InPbS2 (P4/mmm)
functional: revPBE+D3(BJ)
formation energy: -0.59 eV per atom

Ta5MoC6 (C2/m)
functional: SevenNet-0 (machine-learned potential)
formation energy: -0.52 eV per atom

wurtzite GaAs (P63mc, no. 186)
functional: GGA-PBEsol
formation energy: -0.30 eV per atom
measured: GaAs (zincblende, F-43m): formation enthalpy = -74 kJ/mol, or -0.383 eV/atom

orthorhombic tantalum niobium oxide (TaNbO5) (Cmcm, no. 63)
functional: GGA-PBE
formation energy: -2.68 eV per atom

tetragonal HfSi5N8 (I-4, no. 82)
functional: PET-MAD-S 1.6 (machine-learned potential)
formation energy: -1.20 eV per atom

monoclinic ruthenium vanadium niobium oxide (RuV2NbO8) (C2/m, no. 12)
functional: vdW-DF-C09
formation energy: -2.50 eV per atom

ZrSi3C4 (R3m)
functional: RPBE
formation energy: -0.08 eV per atom

orthorhombic tin iodide (SnI2) (Pnma, no. 62)
functional: rev-vdW-DF2
formation energy: -0.80 eV per atom
measured: SnI2 (C2/m): formation enthalpy = -34.7 kcal/mol, or -0.502 eV/atom (298 K)

trigonal Sn3S2Se4 (P-3m1, no. 164), P-3m1-ordered, unlike-pair fraction 17%
functional: SevenNet-0 (machine-learned potential)
remark: doubtful: it includes the strain energy of another functional's geometry
formation energy: -0.35 eV per atom

orthorhombic lead titanium tin oxide (Pb2TiSnO6) (Pmm2, no. 25)
functional: PW91
remark: doubtful: it includes the strain energy of another functional's geometry
formation energy: -1.86 eV per atom

trigonal ordered Hf0.25Zr0.75N (P-3m1, no. 164), P-3m1-ordered, unlike-pair fraction 25%
functional: GGA-PBE
formation energy: -1.72 eV per atom

orthorhombic ZrSi3O8 (C222, no. 21)
functional: SevenNet-l3i5+D3(BJ) (machine-learned potential)
formation energy: -2.66 eV per atom

trigonal tungsten tin telluride (WSnTe4) (P3m1, no. 156)
functional: DFT-LDA
remark: doubtful: it includes the strain energy of another functional's geometry
formation energy: 0.12 eV per atom

orthorhombic magnesium titanium boride (Mg2TiB6) (Cmmm, no. 65)
functional: GGA-PBE
formation energy: -0.40 eV per atom

orthorhombic ruthenium titanium vanadium oxide (RuTiV2O8) (Imm2, no. 44)
functional: GGA-PBE
remark: doubtful: it includes the strain energy of another functional's geometry
formation energy: -2.13 eV per atom

cubic Cu3SbS4 (I-43m, no. 217)
functional: r2SCAN meta-GGA
formation energy: 0.24 eV per atom
measured: Cu3SbS4 (I-42m): formation enthalpy = -248 kJ/mol, or -0.321 eV/atom (powder, 298 K, EMF)